r2SCAN+D3(BJ)-ATM gives Al2GaInN4 (Amm2, orthorhombic) a volume of 12 Å³ per atom. r2SCAN+D3(BJ) gives S3Se5W4 (P3m1, trigonal) a volume of 20 Å³ per atom. GGA-PBEsol predicts that HfMnIrRh (F-43m) has a volume of 15 Å³ per atom. r2SCAN+rVV10 predicts that BrIrTe (P3m1, trigonal) has a volume of 26 Å³ per atom. GGA-PBEsol gives Al3NP2 (P-4m2) (+1.5% uniaxial strain along [001]) a volume of 17 Å³ per atom. AM05 predicts that AlRh2W (P4/mmm, tetragonal) has a volume of 14 Å³ per atom. GGA-PBEsol gives LaOSbTa (P4/nmm, tetragonal) a volume of 21 Å³ per atom. r2SCAN+rVV10 predicts that ZrTi2S5Se (Cm) has a volume of 21 Å³ per atom. PET-OMAD-S (machine-learned potential) gives β-gallium sesquioxide (under biaxial strain of -3% in the (001) plane) a volume of 10 Å³ per atom. In the lab, unstrained Ga2O3 (C2/m) shows a volume of 10.44 Å³/atom (273 K, diffraction). r²SCAN predicts that Au4CaZn3 (P4/mmm, tetragonal) has a volume of 18 Å³ per atom. HSE gives NaCl-type magnesium selenide a volume of 20 Å³ per atom. r2SCAN-L predicts that Sn2GeSi (Pmm2) (+0.75% biaxial strain in the (001) plane) has a volume of 28 Å³ per atom. vdW-DF3-opt1 predicts that GaI4Y (C2/m, monoclinic) has a volume of 39 Å³ per atom. PET-MAD-S 1.6 (machine-learned potential) predicts that BaCaF6Sr (Imm2, orthorhombic) has a volume of 16 Å³ per atom. HSE predicts that C2V2W (R-3m, rhombohedral) has a volume of 11 Å³ per atom. PET-OMat-S (machine-learned potential) predicts that β-Ge3N4 (P63/m) (-1% biaxial strain in the (10-10) plane) has a volume of 13 Å³ per atom. r2SCAN+rVV10+SOC predicts that PtS2SnTe2 (P2/m, monoclinic) (uniaxially strained by -1.2% along [100]) has a volume of 26 Å³ per atom. r2SCAN+D3(BJ)-ATM gives AlIn2N4Sc (Pmm2, orthorhombic) a volume of 11 Å³ per atom. HSE predicts that C4SiTaTi2 (P3m1, trigonal) (uniaxially strained by -2.4% along [0001]) has a volume of 12 Å³ per atom. optPBE-vdW gives AlB2GaSb4 (Pmm2, orthorhombic) (under biaxial strain of +3% in the (001) plane) a volume of 25 Å³ per atom. AM05 predicts that CoLa2NiSe6 (R-3, rhombohedral) has a volume of 21 Å³ per atom. HSEsol gives AlAs2In3Sb2 (P3m1, trigonal) (uniaxially strained by -1% along [0001]) a volume of 29 Å³ per atom. r²SCAN predicts that CuKS (Cmcm, orthorhombic) has a volume of 21 Å³ per atom. PET-OMat-S (machine-learned potential) predicts that Ta3Mn2 (R-3m) has a volume of 15 Å³ per atom.